DFT results

- Al$_2$Na$_2$SeS$_3$ in C2: HSE06 hybrid DFT V/N 23.5 Å^3/atom
- Ag-Cd compound Ag$_3$Cd in Pm-3m: r2SCAN meta-GGA V/N 18.0 Å^3/atom
- alpha-ThSi2-type LaSi$_2$: r2SCAN meta-GGA V/N 21.8 Å^3/atom
- TaZr$_2$S$_5$Te in Cm, +0.5% biaxial strain in the (001) plane: r2SCAN+D3(BJ) V/N 23.4 Å^3/atom
- Cs2Sn2O5 in C2/m: r2SCAN meta-GGA V/N 20.1 Å^3/atom
- CoAgAl2 in Fm-3m: PET-OMat-S (machine-learned potential) V/N 14.0 Å^3/atom
- Cu$_4$I$_3$Cl in P-43m, -1% biaxial strain in the (001) plane: r2SCAN meta-GGA V/N 25.1 Å^3/atom
- CrMo3 in Fm-3m, at 5 GPa: SevenNet-0 (machine-learned potential) V/N 14.8 Å^3/atom
- silver germanide Ag$_5$Ge in R32: MACE-MPA-0 (machine-learned potential) V/N 18.0 Å^3/atom
- Fe$_4$Sc$_2$SiGeC$_2$ in Amm2: DFT (PBEsol) V/N 12.1 Å^3/atom
- Mo3Pt2 in P63/mmc: SevenNet-0 (machine-learned potential) V/N 18.5 Å^3/atom
- lutetium uranium oxide Lu$_6$UO$_{12}$ in R-3: DFT (PBEsol) V/N 13.2 Å^3/atom
- LaSb$_2$O$_4$Cl in P4/mmm: SevenNet-l3i5 (machine-learned potential) V/N 17.0 Å^3/atom
- magnesium rhodium fluoride MgRhF$_6$ in R-3: SevenNet-0 (machine-learned potential) V/N 13.4 Å^3/atom
- cadmium zinc telluride CdZnTe$_2$ in R3m, -2% biaxial strain in the (0001) plane: vdW-DF-cx+U V/N 30.3 Å^3/atom
- Sn$_2$C$_{13}$Si in P3m1: r2SCAN meta-GGA V/N 9.1 Å^3/atom
- In6P2AsSb3 in P3m1: SevenNet-l3i5 (machine-learned potential) V/N 32.0 Å^3/atom
- Si$_7$Ge$_2$Sn$_5$ in R3m: r2SCAN meta-GGA V/N 25.5 Å^3/atom
- Fe-Ni-Zn compound FeNi$_9$Zn$_2$ in P4/mmm, -1% biaxial strain in the (001) plane: DFT (PBEsol) V/N 10.7 Å^3/atom
- Mg-Ta-Co-Ga compound MgTaCo$_4$Ga$_2$ in P4/mmm: MACE-MPA-0 (machine-learned potential) V/N 12.8 Å^3/atom
- GaInPSb in Pmmm: DFT (PBEsol) V/N 21.1 Å^3/atom
- SrPtSb in P63/mmc: HSE06 hybrid DFT V/N 27.4 Å^3/atom
- C14H8AuAs6O2 in P-1, at 3 GPa: rVV10 V/N 12.6 Å^3/atom
- tantalum telluride TaTe$_2$ in P6$_3$/mmc: BEEF-vdW V/N 28.4 Å^3/atom [measured: TaTe2 (C2/m): volume = 26.32 Å³/atom (diffraction)]
- TiZrSe$_2$H$_2$Br$_2$ in R3m, -2.25% biaxial strain in the (0001) plane: PET-OMat-S+D3(BJ) (machine-learned potential) V/N 16.9 Å^3/atom
- cobalt copper indium antimonide CoCuInSb in P2/m, +1.6% uniaxial strain along [010]: DFT (PBEsol) V/N 17.3 Å^3/atom
- BeAg2PbS4 in I-42m: r2SCAN meta-GGA V/N 21.8 Å^3/atom
- Mo-Co compound MoCo$_3$ in I4/mmm: DFT (PBEsol) V/N 11.3 Å^3/atom [measured: MoCo3 (P63/mmc): volume = 11.69 Å³/atom (diffraction)]
- SnPb$_3$SeTe$_3$ in R3m: MACE-MPA-0 (machine-learned potential) V/N 33.5 Å^3/atom
- magnesium mercury telluride MgHg$_3$Te$_4$ in P-43m: DFT-LDA V/N 33.3 Å^3/atom
- La-Au-Ag-In compound La$_4$AuAg$_2$In in R-3m: DFT (PBEsol) V/N 26.9 Å^3/atom
- Hg2Be2SeTe3 in P3m1, +1.6% biaxial strain in the (10-10) plane: DFT (PBEsol) V/N 27.2 Å^3/atom